## corundum-type Ti2O3 (R-3c), (0001) surface, 4.6 Å film
GGA-PBEsol results
nearest-neighbor distance averaged over all atoms: 1.866 Å
vertical distance between the film's topmost and bottommost nuclei: 2.736 Å
minimum atomic pair distance r_min: 1.830 Å

## AlGaO3 (P-1)
PW91 results
calculated largest gap near E_F: 3.410 eV
calculated electronic gap between occupied and empty levels: 3.410 eV
lab value: AlGaO3 (alloy, R-3c): band gap = 6.45 eV (film, XPS energy-loss onset)

## indium gallium aluminum antimonide (InGa2Al2Sb5) (R3m, rhombohedral), (11-20) slab, 8.9 Å thick film
r²SCAN results
remark: doubtful: it includes the strain energy of another functional's geometry
surface energy: 0.53 J m-2

## indium gallium nitride (InGa2N3) (Cmc21, orthorhombic)
GGA-PBEsol results
a-axis lattice constant: 9.905 Å
unit cell dimension b: 5.713 Å
unit cell dimension c: 5.335 Å
ρ_calc: 6.519 g/cm³
nearest-neighbor distance averaged over all atoms: 1.982 Å
minimum atomic pair distance r_min: 1.947 Å

## LiGaSe2 (R3m), (11-20) surface, 4.1 Å film
r2SCAN+D3(BJ) results
calculated smallest direct gap: 3.045 eV
lab value: bulk LiGaSe2 (Pna21): band gap = 3.65 eV (single crystal, 298 K)

## yttrium scandium nitride (YSc4N5) (R-3m, rhombohedral), C-on-N substitution (C_N) (site 3 of 3), doped with 20% carbon
GGA-PBEsol results
a-axis lattice constant: 3.228 Å
unit cell dimension c: 40.07 Å
mean dopant-site bond length (CN = 6): 2.331 Å
relative change in volume per atom: 2.240 %

## tantalum niobium germanide (Ta2NbGe6) (C222, orthorhombic)
PET-MAD-S 1.6 (machine-learned potential) results
volume: 16.0 A^3/atom

## pyrite-type PtBi2 (Pa-3, cubic), Zn-on-Pt substitution (Zn_Pt), doped with 25% zinc
GGA-PBE results
electronic DOS in a window of about ±0.4 eV centered on the Fermi energy: 0.510 states/eV per atom

## Y4ZnP4O (P-43m), F substituting for O, 1 in 4
GGA-PBEsol results
substitutional energy: -0.40 eV

## VOCl (Pmmn, orthorhombic), 2D sheet, 2L
PBE+U results
net spin moment: 0.67 μB/atom

## Ti3CN2 (P-3m1, trigonal), (10-10) slab, 5.2 Å thick film
r²SCAN results
electronic DOS in a window of about ±0.2 eV centered on the Fermi energy: 0.442 states/eV per atom

## Ga4ScAlAs6 (Cm)
GGA-PBE results
energy relative to the composition-weighted average of Ga2AlAs3 and Ga2ScAs3 in their Cm forms: 4.923 meV/atom

## Hf3SSe4Te (P3m1, trigonal), Sb-on-Te substitution (Sb_Te), 1 out of 4
PBE+D3(BJ) results
a-axis lattice constant: 3.700 Å
unit cell dimension c: 18.50 Å
mean dopant-site bond length (CN = 3): 2.954 Å
relative change in volume per atom: -0.483 %

## ZrSiO4 (I-4m2)
HSE06@PBE results
calculated smallest direct gap: 5.260 eV

## cadmium mercury telluride (CdHgTe2) (P-4m2, tetragonal), As-on-Te substitution (As_Te), 1 out of 16
rev-vdW-DF2 results
substitutional energy: 1.03 eV

## hafnium titanium carbide (HfTiC2) (R-3m, rhombohedral), Mg-on-Ti substitution (Mg_Ti), 1 out of 7
PET-MAD-S 1.6 (machine-learned potential) results
substitutional energy: 3.98 eV